Within r²SCAN, ordered Al0.75In0.25N in P-43m is found to have a cell volume per atom of 11.6 Å^3/atom.

Within EAM (force field), PdCu3 in P63/mmc is found to have a cell volume per atom of 12.8 Å^3/atom. As measured, PdCu3 (P4/mmm) has a volume of 12.50 Å³/atom (diffraction).